DFT results

According to DFT-HSE06, ordered CdSe$_{0.5}$S$_{0.25}$Te$_{0.25}$ [Pm] has a computed band gap of 1.15 eV.
Experimentally, unstrained GaAs0.5Sb0.5 (alloy, F-43m) has a band gap of 0.81 eV. According to HISS+SOC, CuPt-ordered GaAs$_{0.5}$Sb$_{0.5}$ (biaxially strained by +3% in the (0001) plane) (remark: doubtful: the gap is so narrow that the bands may be crossed or inverted) has a computed band gap of 0.08 eV.
At the vdW-DF-cx level, HfTa5C6 [P-3m1] shows a computed band gap of 0.00 eV.
At the DFT-HSE06 level, Ge3Si5 [P-4m2] (+3.6% biaxial strain in the (110) plane, other dimensions held) shows a computed band gap of 0.87 eV.
Measurements on Ga2O3 (C2/m) find a band gap of 4.9 eV (bulk). According to evGW0@PBEsol, Rh2O3(II)-type Ga$_2$O$_3$ has a computed band gap of 4.53 eV.
According to MS-B86bl, ordered PbSe$_{0.5}$S$_{0.25}$Te$_{0.25}$ [Cm] (uniaxially strained by +2% along [001]) has a computed band gap of 0.69 eV.
According to r2SCAN+D3(BJ), ordered Mg$_{0.75}$Zn$_{0.25}$O [P$\bar{6}$m2] (+3% strain along [11$\bar{2}$0], no Poisson relaxation) has a computed band gap of 2.86 eV.
According to DFT-HSE06, Ti$_2$Sn$_3$C$_5$ [P3m1] has a computed band gap of 1.57 eV.
In experiments on unstrained In0.5Ga0.25Al0.25P (alloy, F-43m), the band gap is 2.25 eV (disordered alloy, at direct-indirect crossover composition). At the DFT-HSE06 level, ordered In$_{0.5}$Ga$_{0.25}$Al$_{0.25}$P [Cm] (biaxially strained by -2.4% in the (100) plane) shows a computed band gap of 1.81 eV.
At the PBEsol+DMFT level, Fe$_2$CoPd [C2/m] shows a computed band gap of 0.00 eV.
In experiments on unstrained NbFeSb (F-43m), the band gap is 0.41 eV (room-temperature FTIR reflectance). According to DFT-r2SCAN, NbFeSb [F-43m] (-2% biaxial strain in the (001) plane) has a computed band gap of 0.66 eV.
According to DFT (LDA), Mg2Zn2SnWO8 [C2/m] has a computed band gap of 0.00 eV.